With r2SCAN+rVV10, we obtain for CsCuSe4 (space group P212121) a volume of 28.6 Å³/atom.
Calculations on CrNi₁₄Ge (space group P4/mmm) with r²SCAN yield a volume of 10.8 Å³/atom.
With r²SCAN, we obtain for SrMg2Sb2 (space group P-3m1) a volume of 30.4 Å³/atom. As measured, it has a volume of 29.96 Å³/atom (diffraction).
With HSE, we obtain for Tm₂O₂S (space group P3̄m1) a volume of 15.5 Å³/atom. When it is measured, the volume is 15.83 Å³/atom (diffraction).
With r²SCAN, we obtain for HfMoMn (space group Imma) a volume of 16.5 Å³/atom.
With vdW-DF3-opt2, we obtain for AlSe (space group R3̄m) a volume of 25.0 Å³/atom.
Calculations on Zn3TeS2 (space group Cc) with r2SCAN+rVV10 yield a volume of 22.0 Å³/atom.
Calculations on Hf₇NbN₈ (space group Fm3̄m) with r²SCAN yield a volume of 11.5 Å³/atom.
Calculations on Ta4Os (space group R-3m) with r²SCAN yield a volume of 17.0 Å³/atom.
With r²SCAN, we obtain for ordered Mg₀.₂₅Zn₀.₇₅S (space group P4̄3m) a volume of 20.3 Å³/atom.
With r²SCAN, we obtain for CeTh2B6C3 (space group R-3m) a volume of 12.4 Å³/atom.
Calculations on LiTi₃Te₆ (space group P3̄m1) with r2SCAN+rVV10 yield a volume of 25.8 Å³/atom.
Calculations on LaTi₂Ir₃ (space group P6/mmm) with r²SCAN yield a volume of 18.4 Å³/atom.
Calculations on NaNi₂S₂ (space group P3̄m1) with r²SCAN yield a volume of 15.6 Å³/atom.
With r2SCAN+U, we obtain for Cd(VO)₂(PO₄)₂ (space group P2₁/c) a volume of 11.8 Å³/atom. Experiment gives Cd(VO)2(PO4)2 (P21/c) a volume of 11.81 Å³/atom (diffraction).
With r²SCAN, we obtain for Ca7Zr4ReO16 (space group P1) a volume of 13.3 Å³/atom.
Calculations on Zr₂AlSi (space group Amm2) with r²SCAN yield a volume of 18.8 Å³/atom.
With r²SCAN, we obtain for AlAsO4 (space group P3121) a volume of 13.8 Å³/atom. Measurements on it find a volume of 13.61 Å³/atom (173 K, diffraction).
Calculations on Sr₃In(BO₃)₃ (space group R3̄) with HSE yield a volume of 12.4 Å³/atom.
Calculations on Ni₈Rh₁₅VO₃₂ (space group Cm) with r2SCAN+U yield a volume of 11.0 Å³/atom.
With r2SCAN+rVV10, we obtain for Y₅CuTe₄ (space group I4/m) a volume of 28.1 Å³/atom.
With r²SCAN, we obtain for BaBS₃ (space group P2₁/c) a volume of 25.9 Å³/atom.
Calculations on Sr₂₃PdSn₄O₃₂ (space group Cmmm) with r2SCANh yield a volume of 17.0 Å³/atom.
With r²SCAN, we obtain for Cu₃AsSeS₃ (space group Cm) a volume of 18.9 Å³/atom.